Calculated properties

Ag3SbS4 [I-42m] by r²SCAN => volume 24.2 Å3/atom
NaCl-type rhodium monohydride by r²SCAN => shear modulus G 90.6 GPa, Young's modulus (Y) 242 GPa
MgCd2S3 [Cmc21] by r²SCAN+U, scaled to measurement => photoluminescence (PL) emission energy of divalent manganese from r2SCAN with a Hubbard U correction 2.33 eV
lanthanum palladium germanide La3Pd7Ge4 [C2/m, No. 12], (20-1) slab by r²SCAN => r2SCAN molecular adsorption energy of H2S -0.67 eV
hafnium tantalum nitride Hf4TaN4 [I4/m, No. 87], F_{i} defect by r²SCAN => F binding energy (one added atom) 1.97 eV, excess volume of the cell with one added F atom over the pristine cell 6.4 Å3, F-induced change in net cell magnetic moment (one atom added) 0.00 μB
Zr6ON [R32, No. 155], V_{N}^0 defect by r²SCAN => vacancy-induced Δμ_tot 0.00 μB
platinum zinc boride Pt3ZnB [R-3m, No. 166] by r²SCAN => elongation ratio of the Wulff shape 1, flatness of the equilibrium crystal shape 1.11, largest {hkl} Wulff area fraction 28 %, mean surface energy of the equilibrium morphology 1.47 J/m2, E_f of a 5 nm nanoparticle -0.261 eV per atom, ECS sphericity 0.95
CaGdThP3O12 [P1, No. 1] by r²SCAN+U ΔSCF, scaled to measurement => est. first 4f-to-5d transition energy of Ce(III) in absorption 4.31 eV
Sc5SbSe5 [C2/m, No. 12] by r²SCAN => calculated bandgap energy 0.00 eV
palladium selenide Pd3Se2 [R32, No. 155], (10-11) slab by r²SCAN => r2SCAN-calculated adsorption energy E_ads for OH 0.81 eV, r2SCAN-calculated adsorption energy E_ads for OOH 4.12 eV, E_ads(OH) − E_ads(OOH) (r2SCAN) -3.314 eV
Mn4FeAl5 intermetallic [P4/mmm, No. 123] by r²SCAN => mean formation energy of a set of vacancies 1.24 eV
LaHf27Zr26N54 [P-1] by r²SCAN => enthalpy of formation -1.90 eV per atom
sodium niobium oxide NaNbO2 [P6_3/mmc, No. 194] by HSE06 => calculated direct gap Eg^dir 2.41 eV
Mn2Rh3Al [Cmmm] by r²SCAN => enthalpy of formation -0.70 eV per atom
Mn5Al intermetallic [Cmmm, No. 65], (010) slab by r²SCAN => r2SCAN molecular adsorption energy of N2 -1.47 eV
CrIn31P32 [Cmm2] by HSE06 => calculated bandgap energy 0.75 eV
Zr3ZnGa3 intermetallic [C2/m, No. 12] by r²SCAN => density 7.09 g/cm^3, signed distance to the hull of all other phases (positive above) 12 meV per atom, cohesive energy Ec 4.50 eV per atom, density of states at the Fermi energy 0.45 per eV per atom
AuCu3-type In3Sc by r²SCAN => mean formation energy of a set of vacancies 0.30 eV
orthorhombic copper cadmium germanium selenide by r²SCAN+rVV10 => enthalpy of formation -0.40 eV per atom
BiGeSe3 [P-31m, No. 162] by HSE06+D3 => magnetization M 0.00 μ_B/atom
6H-perovskite Ir2MgBa3O9 by r²SCAN => enthalpy of formation -2.15 eV per atom
gallium titanium oxide Ga2Ti7O6 [C2/m, No. 12], (40-1) slab by r²SCAN (remark: on (40−1), next to Ti) => DFT-r2SCAN reaction barrier for CH4 dissociation starting from the free molecule and clean surface 0.826 eV, DFT-r2SCAN reaction barrier for CH4 dissociation from the adsorbed molecular precursor 0.97 eV, r2SCAN TS energy for CH4 dissociation relative to the gas-phase molecule and clean surface 0.83 eV
calcium magnesium arsenide CaMg2As2 [P-3m1, No. 164] by HSE06+D3 => volume 22.1 Å3/atom [measured: volume 23.26 Å³/atom (diffraction)]
Lu2O2S (lutetium oxysulfide) [P-3m1, No. 164] by HSE06 => volume 15.5 Å3/atom
Ba3Te4O11 [P-1, No. 2] by G0W0 with spin-orbit coupling => calculated bandgap energy 5.16 eV
MgAs2O6 [P-31m, No. 162] by HSE06 => calculated bandgap energy 5.34 eV
ThZr2Fe9 intermetallic [R-3m, No. 166], (0001) slab by r²SCAN => surface energy per unit area 2.05 J/m2
Cu2SnSeS2 [Cmc21], (310) surface by r²SCAN => electron work function 5.23 eV
Sn24Ge7SiO40 [P1] by r²SCANh => magnetization M 0.00 μ_B/atom
La17Sn6VO36 [P1], (010) surface by r²SCAN (remark: perhaps lowered by a distortion) => surface energy per unit area 0.73 J/m2
NaGe3SbTe5 [R3m, No. 160] by r²SCAN+rVV10 => shear modulus G 24 GPa, Young's modulus (Y) 60 GPa
Ti2Be2Ga [Cmmm], (010) surface by r²SCAN => electron work function 4.80 eV